First-principles data

[GW (G₀W₀@PBEsol)] wurtzite beryllium oxide, -1.5% equibiaxial strain in (0001), other strain components zero: computed electronic band gap = 10.74 eV; vs measured: unstrained BeO (wurtzite, P63mc): band gap = 10.6 eV
[DFT-PBEsol] rocksalt strontium sulfide in Fm-3m, No. 225, uniaxial [111] strain of +2.4%: average volume per atom = 27.0 Å³ per atom; vs measured: unstrained SrS (Fm-3m): volume = 27.26 Å³/atom (diffraction)
[DFT (LDA)] BaMg2Bi2 in P-3m1, No. 164: average volume per atom = 32.4 Å³ per atom; vs measured: volume = 33.63 Å³/atom (diffraction)
[PBE+D3(BJ)] beta-lead dioxide: average volume per atom = 14.4 Å³ per atom; vs measured: volume = 13.87 Å³/atom (diffraction)
[DFT-PBEsol] zincblende zinc selenide in F-43m, No. 216, at 2 GPa: cell parameter a = 5.577 Å, density ρ = 5.527 g cm⁻³, mean nearest-neighbour (NN) spacing = 2.415 Å, smallest first-neighbour distance of zinc = 2.415 Å, maximum first-shell Zn–neighbour separation r_max = 2.415 Å, ΔV/V_0 = -2.777 %; vs measured: ZnSe (F-43m) at ambient pressure: density = 5.27 g/cm³ (300 K); ZnSe (zincblende, F-43m) at ambient pressure: a = 5.669 Å (298 K)
[DFT-PBE] HfSiC2 in R3m, on the lattice of TiSiC2: directionally averaged hole effective mass (harmonic mean) = 1.052 m₀
[PET-MAD-S 1.6 (machine-learned potential)] Zn2SeTe in P-4m2, at 4 GPa: average volume per atom = 23.9 Å³ per atom
[DFT-PBEsol] zincblende gallium antimonide in F-43m, No. 216, under uniaxial strain of -3% in the [001] direction, other dimensions fixed: strain energy per atom = 7.015 meV/atom, uniaxial tensile stress (negative in compression) = -2.516 GPa
[DFT-PBE] rocksalt yttrium arsenide, biaxial ε_∥ = -4.5%, (001) plane: strain energy per atom = 73.03 meV/atom, mean in-plane stress σ_∥ (positive = tensile) = -11.77 GPa
[DFT-PBEsol] NaYSe2 in R-3m, No. 166: density ρ = 4.494 g cm⁻³, mean nearest-neighbour (NN) spacing = 2.885 Å, cell parameter a = 4.086 Å, c = 20.68 Å, mean Y-site bond distance (CN = 6) = 2.846 Å; vs measured: a = 4.118, c = 20.82 Å (NaFeO2 type)
[HSE06@PBE] CdZnTe2 in P-4m2, No. 115: computed electronic band gap = 1.73 eV
[DFT-PBEsol] ScY2GaN4 in R-3m, No. 166 (remark: without LO-TO splitting): maximum zone-center phonon frequency (no LO-TO splitting) = 603 cm^-1
[PBE+D3] antifluorite Rb2Se in Fm-3m, at 2 GPa (remark: doubtful): directionally averaged hole effective mass (harmonic mean) = 2.077 m₀
[DFT-PBEsol] MgZnSSe in Pmm2, No. 25: directionally averaged hole effective mass (harmonic mean) = 0.426 m₀, Hill shear modulus = 21.70 GPa, Young's modulus (Voigt–Reuss–Hill average) = 58.26 GPa, Poisson's ratio ν_H in the Hill approximation = 0.343, polycrystalline longitudinal elastic wave velocity v_l = 4.935 km/s
[PBE+D3(BJ)] rocksalt cadmium oxide, +1.5% equibiaxial strain in (111), other strain components zero (remark: doubtful): DOS near E_F (about ±0.2 eV) = 0.048 states/eV per atom
[rev-vdW-DF2] TiZn3 in Fm-3m: average volume per atom = 14.6 Å³ per atom; vs measured: TiZn3 (Pm-3m): volume = 15.20 Å³/atom (diffraction)
[DFT-r2SCAN] fcc iridium, biaxial ε_∥ = +1.5%, (001) plane: average volume per atom = 14.5 Å³ per atom; vs measured: unstrained Ir (Fm-3m): volume = 14.15 Å³/atom (diffraction)
[GW (G₀W₀@PBE)] PtS (platinum(II) sulfide) in P42/mmc, No. 131, at 5 GPa: computed E_g (direct) = 0.915 eV; vs measured: PtS (P42/mmc) at ambient pressure: band gap = 0.64 eV (thermal gap)
[EAM (force field)] hcp lead: E − E_fcc = 1.04 meV/atom
[r²SCAN+D3(BJ)] CdHgS2 in P3m1: average volume per atom = 25.4 Å³ per atom
[DFT-r2SCAN] fluorite-type niobium dihydride, uniaxial [001] strain of +1.2%: (ρλ)_ab = 8.416 10⁻¹⁶ Ω m², ρλ along the c-axis = 7.707 10⁻¹⁶ Ω m², strain energy per atom = 0.685 meV/atom, uniaxial tensile stress (negative in compression) = 2.312 GPa
[PET-MAD-S 1.6 (machine-learned potential)] rutile ruthenium dioxide, biaxial ε_∥ = -1.5%, (001) plane: average volume per atom = 10.2 Å³ per atom; vs measured: unstrained RuO2 (P42/mnm): volume = 10.45 Å³/atom (diffraction)
[SevenNet-0 (machine-learned potential)] Hf2Pd in I4/mmm, No. 139, biaxial ε_∥ = -1%, (001) plane: minimum optical phonon frequency ω_min at the Γ point (imaginary modes negative) = 87.64 cm^-1
[DFT-PBEsol] ZB gallium arsenide, at 2 GPa: cell parameter a = 5.611 Å, density ρ = 5.440 g cm⁻³, mean nearest-neighbour (NN) spacing = 2.429 Å, smallest first-neighbour distance of arsenic = 2.429 Å, maximum first-shell As–neighbour separation r_max = 2.429 Å, ΔV/V_0 = -2.640 %; vs measured: GaAs (cubic, F-43m) at ambient pressure: density = 5.35 g/cm³; GaAs (zincblende, F-43m) at ambient pressure: a = 5.65 Å (298 K)